DFT results

With r²SCAN, we obtain for MgZnTe2 (Pmn21) a highest phonon frequency at q = 0 for the cell used in the calculation of 269.0 cm^-1.
With GGA-PBEsol, we obtain for AlSb (P42/mnm) (remark: without LO-TO splitting) a highest Γ-point phonon frequency of 327 cm^-1. Measurements on AlSb (F-43m) find a highest zone-centre phonon of 319 cm⁻¹ (infrared reststrahlen reflectivity).
With PET-OMat-S (machine-learned potential), we obtain for Ta7Nb (P4/mmm) a K_0 of 185 GPa.
With r2SCAN+D3(BJ)+SOC, we obtain for TiPdGe (P63/mmc) a volume per atom of 15.0 Å^3/atom. Experiment gives TiPdGe (P-62m) a volume of 15.52 Å³/atom (293 K, diffraction).
With r²SCAN, we obtain for Ca2SiSe4 (Ama2) an electron effective mass of 0.52 m_e.
With DFT-LDA, we obtain for Cu2Ti3 (I4/mmm) a volume per atom of 13.8 Å^3/atom.
Calculations on Al3AgTi2 (P3m1) with HSE yield a formation enthalpy of -0.11 eV atom⁻¹.
Calculations on SnZnLi2S3Se (P1) with PET-MAD-S 1.6 (machine-learned potential) yield a G_H of 19.98 GPa, a VRH Young's modulus of 51.51 GPa, an isotropic Poisson ratio (VRH) of 0.289, a polycrystalline longitudinal sound velocity of 4.390 km/s, a transverse acoustic velocity v_T in polycrystalline form of 2.392 km/s and a θ_D^el of 282.7 K.
With GGA-PBEsol, we obtain for AlYSc2N4 (P4mm) (same cell size and shape as Sc2InAlN4) a lowest ω_opt(Γ) (< 0 if imaginary) of -132.1 cm^-1.
With DFT-LDA, we obtain for KCs2H6N3 (Cm) an electron effective mass of 0.40 m_e.
Calculations on Sr2TaNbF14 (Pm) (+1.5% biaxial strain in the (001) plane) with r2SCANh yield a computed minimum direct energy gap of 6.542 eV.
With DFT-LDA, we obtain for Ni8V3Nb (Immm) ((001)-plane biaxial strain: -0.5%) a density of states within about 0.4 eV of the Fermi energy of 0.771 states/eV per atom.
Calculations on Au2MgSrGe2 (P-3m1) with r²SCAN yield a bulk resistivity × MFP, c direction of 18.98 10⁻¹⁶ Ω m².
Calculations on GaIn2Sb3 (I-4m2) with GGA-PBEsol yield a K_0 of 45 GPa.
Calculations on ScSbFe2O6 (R3) (same cell size and shape as ScSbNi2O6) with PET-OMat-S (machine-learned potential) (remark: without LO-TO splitting) yield a highest Γ-point phonon frequency of 706 cm^-1.
Calculations on Pb2HgSn3Se6 (C2/m) (-3% uniaxial strain along [010]) with DFT-LDA yield a computed VBM–CBM gap of 0.00 eV.
Calculations on CO2 (C2) (-3% biaxial strain in the (001) plane) with r²SCAN yield a volume per atom of 8.8 Å^3/atom. In experiments on unstrained CO2 (Pa-3), the volume is 14.82 Å³/atom (150 K, diffraction).
With PET-OMat-S (machine-learned potential), we obtain for RbScGeBr2Cl4 (C2) a K_0 of 14 GPa.
With DFT-LDA, we obtain for Zn3Zr (Pm-3m) a density of states within about 0.2 eV of the Fermi energy of 0.666 states/eV per atom and a Fermi velocity averaged over the Fermi surface of 4.263 10⁵ m/s.
Calculations on ThRb2Cl4IBr (Cm) with HSE yield a Rb-site bond distance averaged over the first neighbor shell of 3.907 Å.
Calculations on Zn2SrP4 (I4/mmm) with r²SCAN yield a density of states within about 0.2 eV of the Fermi energy of 0.266 states/eV per atom.
With GGA-PBEsol, we obtain for ScSrSb (P4/nmm) a computed VBM–CBM gap of 0.00 eV.
Calculations on CoGe2 (Cmce) with GGA-PBEsol yield a volume per atom of 14.0 Å^3/atom.
With HSE, we obtain for TiAl3 (P63/mmc) a volume per atom of 15.6 Å^3/atom.
Calculations on Cd2SnO4 (Pbam) with B1WC yield a computed minimum direct energy gap of 1.869 eV.
Calculations on Ru3Mo2 (I4/mmm) with PET-OMat-S (machine-learned potential) (remark: doubtful: the cell is unstable against strain in DFT) yield an elastic constant C11 of 227.3 GPa, an elastic constant C12 of 357.4 GPa, an elastic constant C13 of 195.3 GPa, an elastic constant C33 of 309.2 GPa and an elastic constant C44 of 92.48 GPa.
With HSE12s, we obtain for RbFrSe3S (Cm) a computed VBM–CBM gap of 0.00 eV.
Calculations on NbHf2LaO8 (I-4) with MACE-MPA-0 (machine-learned potential) (remark: without LO-TO splitting) yield a highest Γ-point phonon frequency of 779 cm^-1.
Calculations on Sc3HF2Br3I3 (Cm) with HSE06+D3(BJ) (remark: doubtful) yield an electron effective mass of 0.97 m_e.
Calculations on Ba4H4IBr3 (I4mm) with PET-MAD-S 1.6 (machine-learned potential) yield a formation enthalpy of -1.68 eV atom⁻¹.
With GGA-PBEsol, we obtain for ScTi4Cu (P4/mmm) a lowest ω_opt(Γ) (< 0 if imaginary) of 90.54 cm^-1, a phonon resistivity ρ_ph perpendicular to c at T = 300 K of 65.52 micro-ohm cm, a phonon contribution to the c-axis resistivity at 300 K of 93.86 micro-ohm cm, an electron-phonon coupling constant λ of 0.717 and an electron mean free path λ (300 K) of 2.656 nm.
With r²SCAN, we obtain for Al2BaO4 (P6_322) (+1.5% [0001] uniaxial strain) a volume per atom of 15.0 Å^3/atom. Experimentally, unstrained Al2BaO4 (P6322) has a volume of 14.88 Å³/atom (diffraction).